First-principles data

cotunnite HfO2, -2% uniaxial strain along [010] by HSEsol => calculated E_g^dir 4.637 eV [experiment: unstrained HfO2 (phase not stated): smallest direct gap = 5.9 eV]
ordered Rb0.5K0.5CaP (P4mm) by HSE06 => calculated E_g^dir 2.558 eV, hole effective mass (harmonic mean over directions) 1.119 m_0
ordered CuGa0.5Al0.5S1.5Se0.5 (P1), on the lattice of Cu2InAlS3Se by PBEsol0+SOC => calculated E_g^dir 2.826 eV
ordered Hf0.5Zr0.5S1.5Se0.5 (Pm), +1% uniaxial strain along [001] by HSE06+D3 => calculated E_g^dir 1.712 eV, strain energy 0.981 meV atom⁻¹, uniaxial stress σ (positive in tension) 1.271 GPa
CsBiS2 (R3m) by MN12-SX => calculated E_g^dir 2.343 eV [experiment: CsBiS2 (β, CsSbS2 type, P21/c): band gap = 1.43 eV]
NaAlS2 (R3m) by HSE06 => calculated E_g^dir 4.036 eV
CsPbTlCl6 (P312), -1% biaxial strain in the (11-20) plane by HISS => calculated E_g^dir 3.657 eV
LiO (P42/mnm) by HSE06 => calculated E_g^dir 5.950 eV [experiment: LiO (P63/mmc): optical gap = 3.0 eV (powder, 295 K, UV/Vis diffuse reflectance)]
CsRbLiRhBr6 (P3m1), +1.5% biaxial strain in the (11-20) plane by WC => calculated E_g^dir 1.432 eV
Cd2MgSeTe2 (Cm) by HSE06 => calculated E_g^dir 1.914 eV
ZrSnO4 (Cmmm), at 8 GPa by GW (G0W0@PBE) => calculated E_g^dir 4.096 eV
MgZnCdO3 (P1) by LDA+U => calculated E_g^dir 1.221 eV
Ga3AlBP5 (R3m), -2.25% uniaxial strain along [11-20], other dimensions held by HSE06 => calculated E_g^dir 1.529 eV, strain energy 5.377 meV atom⁻¹, uniaxial stress σ (positive in tension) -4.184 GPa
SrCu2SiSSe3 (P1) by HSE06 => calculated E_g^dir 2.303 eV, hole effective mass (harmonic mean over directions) 0.725 m_0
ordered BeSnP1.5As0.5 (C2), +1.2% biaxial strain in the (001) plane by DD-r2SCANH => calculated E_g^dir 1.711 eV
Cu2ZnSnSe3Te (Cm) by HSEsol+SOC (remark: doubtful) => calculated E_g^dir 0.327 eV